Computed values

MS-B86bl run on rhombohedral As10Te3 (R-3m, no. 166), neutral arsenic self-interstitial, 52-atom cell finished: density of states within about 0.4 eV of the Fermi energy = 0.269 states/eV per atom
optB88-vdW run on monoclinic Ba3In4Ge2 (C2/m, no. 12) finished: density of states within about 0.4 eV of the Fermi energy = 0.325 states/eV per atom
HSE06 run on MoSi2-type Ti2Pd (I4/mmm, no. 139), lanthanum-on-titanium substitution, 25% La finished: density of states within about 0.4 eV of the Fermi energy = 0.856 states/eV per atom
MGGAC run on rhombohedral ordered Hf0.5Ti0.5N (R-3m, no. 166), neutral hafnium vacancy, 28-atom cell finished: density of states within about 0.4 eV of the Fermi energy = 0.281 states/eV per atom
SG4 run on monoclinic La2PtGa (P21/m, no. 11) finished: density of states within about 0.4 eV of the Fermi energy = 0.978 states/eV per atom
PBEsol run on Cr3Ni5 (Cmmm), neutral Cr vacancy (next to 4 Cr and 8 Ni), 32-atom cell (remark: doubtful) finished: density of states within about 0.4 eV of the Fermi energy = 1.272 states/eV per atom, degree of spin polarisation around E_F = 40.26 %, total spin moment per cell = 9.733 Bohr magnetons, highest spin magnetic moment among all atomic sites = 1.773 Bohr magnetons
HSE06 run on orthorhombic ScSi (Pnma, no. 62) finished: density of states within about 0.4 eV of the Fermi energy = 0.356 states/eV per atom
r²SCAN run on Ti6MoCu (I4/mmm) finished: density of states within about 0.4 eV of the Fermi energy = 1.199 states/eV per atom
r²SCAN run on L12 Fe3Ge finished: density of states within about 0.4 eV of the Fermi energy = 0.539 states/eV per atom, degree of spin polarisation around E_F = -4.32 %, highest spin magnetic moment among all atomic sites = 2.543 Bohr magnetons [experiment: ordered moment = 2.2 μB (for Fe, magnetization and Mossbauer spectroscopy)]
optB86b-vdW run on Hf2TaS4Se2 (P-3m1), Sb substituting for S (site 2 of 2), 1 in 16 finished: density of states within about 0.4 eV of the Fermi energy = 0.306 states/eV per atom
HSE06 run on cubic Mg3AuN (Pm-3m, no. 221) finished: density of states within about 0.4 eV of the Fermi energy = 0.269 states/eV per atom
HSE06 run on orthorhombic Sc4SnS3 (Cmmm, no. 65) finished: density of states within about 0.4 eV of the Fermi energy = 0.349 states/eV per atom